DFT results

Compound & Symmetry & observed & Theory & Remark & Result \\
\hline
Sm$_2$(CN$_2$)$_3$ & C2/m & - & HSE & 4f levels left out & calculated minimum direct band gap 3.73 eV \\
BaLaFeO$_4$ & I4mm & - & HSE & - & calculated minimum direct band gap 3.47 eV; crystallographic density D$_x$ 6.46 g cm⁻³; formation energy with respect to competing phases 47 meV/atom \\
chalcopyrite CuBSe$_2$ & - & - & HSE & - & calculated minimum direct band gap 2.39 eV; calculated E$_{gap}$ with SO coupling 2.35 eV \\
KNa2AgO2 & Pnnm & - & HSE & - & calculated minimum direct band gap 3.25 eV \\
Bi2InO4F & C2/m & - & HSE & - & calculated minimum direct band gap 3.51 eV; crystallographic density D$_x$ 9.04 g cm⁻³; formation energy with respect to competing phases 67 meV/atom \\
zirconia (ZrO$_2$) & Pca2$_1$ & ZrO2 (monoclinic, P21/c): smallest direct gap = 5.3 eV (electron energy loss spectroscopy); ZrO2 (phase not stated): band gap = 5.8 eV, density = 5.8 g/cm³ (ceramic, 298 K) & PBE0 & - & calculated minimum direct band gap 6.46 eV; calculated E$_{gap}$ with SO coupling 6.29 eV; crystallographic density D$_x$ 6.04 g cm⁻³; formation energy with respect to competing phases 21 meV/atom \\
YInSe$_3$ & R3m & - & HSE & - & calculated minimum direct band gap 1.49 eV \\
HgZnSeS & R3m & - & HSE & - & calculated minimum direct band gap 1.19 eV; calculated E$_{gap}$ with SO coupling 1.14 eV \\
Bi$_3$InTe$_6$ & R3m & - & HSE & - & calculated minimum direct band gap 0.95 eV; calculated E$_{gap}$ with SO coupling 0.00 eV \\
Hf2TiO6 & P42/mnm & - & HSE & - & calculated minimum direct band gap 4.41 eV; crystallographic density D$_x$ 7.84 g cm⁻³; formation energy with respect to competing phases 52 meV/atom \\
Na$_2$Zr(OH)$_6$ & R3 & - & HSE & - & calculated minimum direct band gap 6.87 eV; calculated E$_{gap}$ with SO coupling 6.80 eV \\
Ba$_2$Cr$_2$Ti$_4$O$_{13}$ & C2/m & - & HSE & - & calculated minimum direct band gap 3.64 eV \\
Ca5In2Sb6 & Pbam & optical gap = 0.64 eV (Ca5Ga2As6 type, optical absorption) & HSE & - & calculated minimum direct band gap 0.64 eV \\
chalcopyrite magnesium silicon arsenide & - & band gap = 1.83 eV & HSE & - & calculated minimum direct band gap 1.76 eV \\
double perovskite Sr$_2$ZnMoO$_6$ & I4/m & - & HSE & - & calculated minimum direct band gap 3.79 eV \\
Cu$_2$InBS$_4$ & I-4 & - & B3LYP & - & calculated minimum direct band gap 2.59 eV; calculated E$_{gap}$ with SO coupling 2.51 eV; crystallographic density D$_x$ 4.26 g cm⁻³; formation energy with respect to competing phases 53 meV/atom \\
zinc-blende aluminum arsenide & F-43m & smallest direct gap = 3.02 eV (300 K) & HSE & - & calculated minimum direct band gap 2.87 eV \\
Al$_2$CS & I-42d & - & HSE & - & calculated minimum direct band gap 2.52 eV \\
wurtz-stannite Cu$_2$HgSiSe$_4$ & - & density = 6.248 g/cm³ (wurtz-stannite, 300 K, X-ray) & HSE & - & calculated minimum direct band gap 1.08 eV; crystallographic density D$_x$ 6.11 g cm⁻³; formation energy with respect to competing phases -24 meV/atom \\
LiZnBO$_3$ & Cc & - & r²SCANh & - & calculated minimum direct band gap 5.70 eV; crystallographic density D$_x$ 3.73 g cm⁻³; formation energy with respect to competing phases 12 meV/atom \\
chalcopyrite silver aluminum telluride & - & band gap = 2.3 eV, band gap = 2.27 eV (chalcopyrite, direct) & HSEsol & - & calculated minimum direct band gap 2.09 eV; calculated E$_{gap}$ with SO coupling 1.88 eV; crystallographic density D$_x$ 5.43 g cm⁻³; formation energy with respect to competing phases -61 meV/atom \\
Ca$_3$CdO$_4$ & Pmmn & - & HSE & - & calculated minimum direct band gap 3.74 eV; crystallographic density D$_x$ 3.83 g cm⁻³; formation energy with respect to competing phases 61 meV/atom \\
PbFCl-type zirconium oxysulfide & - & - & r²SCAN & - & calculated minimum direct band gap 1.19 eV \\
Ag$_2$InGaSe$_4$ & I-4 & AgGa0.5In0.5Se2 (alloy, I-42d): band gap = 1.4 eV (optical transmission edge) & HSE & - & calculated minimum direct band gap 1.16 eV \\
Ba2Mg3H10 & C2/m & - & HSE & - & calculated minimum direct band gap 4.48 eV \\
AgZn$_2$BO$_4$ & I-42m & - & HSE & - & calculated minimum direct band gap 3.06 eV; crystallographic density D$_x$ 6.22 g cm⁻³; formation energy with respect to competing phases 59 meV/atom \\
KLaSe$_2$ & R-3m & - & HSE & - & calculated minimum direct band gap 3.45 eV \\
wurtzite-stannite Cu$_2$HgSiS$_4$ & - & - & HSE & - & calculated minimum direct band gap 1.64 eV \\
Li3YS3 & R-3 & - & HSE & - & calculated minimum direct band gap 4.32 eV \\
CaCd$_2$ZnSe$_4$ & I-42m & - & HSE & - & calculated minimum direct band gap 2.23 eV \\
Y$_3$Ga$_5$O$_{12}$ garnet & - & optical gap = 5.93 eV (8 K, host exciton peak), density = 5.79 g/cm³ (single crystal) & r²SCAN0 & - & calculated minimum direct band gap 6.67 eV; crystallographic density D$_x$ 5.89 g cm⁻³; formation energy with respect to competing phases -49 meV/atom \\
Sc2Si2O7 & P21/m & - & HSE & - & calculated minimum direct band gap 6.60 eV \\